Simulation summary

Formula & Space group & System & Method & Calculated band gap [eV] & experimental value \\
\hline
silver (Ag) & R-3m & - & optPBE-vdW & 0.00 & Ag (Fm-3m): band gap 0 eV (a metal, no gap) \\
Li2Be2PSb & P4mm & at the lattice parameters of Li2Be2PAs & WC & 0.50 & - \\
AgGaCl3Br & P1 & -1% uniaxial strain along [100] & HISS & 5.39 & - \\
δ-Sb2Te & - & - & TM & 0.00 & - \\
SnSiO4 & Pnc2 & - & hybrid DFT (HSE06) & 4.55 & - \\
half-Heusler TiPdSn & F-43m & - & r2SCANh & 0.92 & - \\
calcium zinc silicide (CaZn4Si3) & P4/mmm & - & optB88-vdW & 0.00 & - \\
antimony telluride (Sb2Te3) & I41md & at the lattice parameters of In2Te3 & hybrid DFT (HSE06) & 0.41 & unstrained Sb2Te3 (R-3m): band gap 0.28 eV \\
InAl2N3 & Imm2 & +1.2% biaxial strain in the (001) plane & DFT-PBEsol & 1.76 & - \\
SiN3Cl & P21/m & - & PBE0 & 3.59 & - \\
Cr2InB2 & Cmmm & +4.5% uniaxial strain along [010] & DFT-PBEsol & 0.00 & - \\
half-Heusler ScPtSb & F-43m & - & hybrid DFT (HSE06) & 0.95 & - \\
indium gallium antimonide (InGa5Sb6) & P3m1 & - & revPBE0 & 1.03 & - \\
chalcopyrite magnesium germanium arsenide & - & - & SOGGA11-X & 3.06 & - \\
Au2BrI & P-421m & at 2 GPa & DSH & 2.65 & - \\
AgGaTe2 & I-42d & - & hybrid DFT (HSE06) & 1.19 & band gap 1.32 eV (chalcopyrite, 300 K) \\
Ta-Au-In compound Ta2Au2In & I4/mmm & - & BEEF-vdW & 0.00 & - \\
InAl4N2P3 & R3m & +2% (10-10) biaxial strain & HISS+SOC & 0.81 & - \\
HfGe2 & Cmcm & -1% uniaxial strain along [001] & hybrid DFT (HSE06) & 0.00 & unstrained HfGe2 (Cmcm): band gap 0 eV (a metal, no gap) \\
GaBrI2 & Cm & - & r2SCAN+D3(BJ) & 2.06 & - \\
Ga2AlNP2 & Imm2 & -3% biaxial strain parallel to (001), zero out-of-plane strain & DFT (r2SCAN) & 0.59 & - \\
copper(I) dicyanamide (CuC2N3) & Cmcm & +1% (010) biaxial strain & HSE06+D3 & 3.87 & - \\
cadmium zinc telluride (Cd3Zn2Te5) & R3m & - & vdW-DF-cx & 0.59 & Zn0.40Cd0.60Te (alloy, F-43m): band gap 1.84 eV (film, 4.5 K, exciton photoluminescence plus binding energy) \\
InSe & Pnnm & - & hybrid DFT (HSE06) & 1.57 & InSe (phase not stated): band gap 1.25 eV \\
cesium selenide (CsSe) & P-6m2 & - & hybrid DFT (HSE06) & 1.75 & - \\
zirconium ruthenium silicide (ZrRu2Si) & Fm-3m & at a pressure of 3 GPa & DFT-PBEsol & 0.28 & - \\
Ga8PAs5Sb2 & R3m & at the lattice parameters of Al8PAs5Sb2 & HSE12+SOC & 0.31 & - \\
InGa6P5As2 & R3m & -2.25% uniaxial strain along [11-20] & DFT (r2SCAN) & 0.72 & - \\
Ba4Mg2BiAsSb2 & Pm & - & AM05 & 0.61 & - \\
GeSi3 & R3m & +0.8% (0001) biaxial strain & hybrid DFT (HSE06) & 1.08 & - \\
Cu2MgIn2Se5 & Cm & - & DFT (LDA) & 0.00 & - \\
MgZnO2 & Pmmn & at 4 GPa & hybrid DFT (HSE06) & 4.35 & Mg0.5Zn0.5O (alloy): band gap 4.5 eV (film) \\